Within MS0, Li2TaNbO6 (Imm2) is found to have a theoretical minimum direct energy gap of 3.097 eV.
CaMgC3 (Pmn2_1) was studied in TM, where its theoretical minimum direct energy gap equals 1.806 eV.
Within LDA, CdCN2 (R-3m) is found to have a mean atomic volume of 12.7 Å3/atom. When it is measured, the volume is 13.10 Å³/atom (diffraction).
Within r2SCAN+D3(BJ), SbS2 (C2/m) (+0.5% biaxial strain in the (001) plane) is found to have a mean atomic volume of 23.4 Å3/atom.